Calculated properties

| compound | symmetry | method | V/N [Å³/atom] | experimental value |
|---|---|---|---|---|
| Pb2ScRuO6 | No. 12 | r²SCAN | 12.9 | - |
| Ni3RuSb3 | No. 63 | r2SCAN+rVV10 | 16.4 | - |
| YFeO3 | No. 160 | r²SCAN | 12.6 | YFeO3 (Pnma): volume 11.19 Å³/atom (diffraction) |
| BiScTe3 | Fddd | r2SCAN+rVV10 | 33.8 | - |
| KNiP2O7 | No. 14 | r²SCAN | 12.6 | - |
| AgPtSe2 | No. 12 | r2SCAN+rVV10 | 20.2 | - |
| FeCrF7 | No. 87 | r2SCAN+U+rVV10 | 12.1 | - |
| Ge2TeS6 | No. 1 | r2SCAN+rVV10 | 26.8 | - |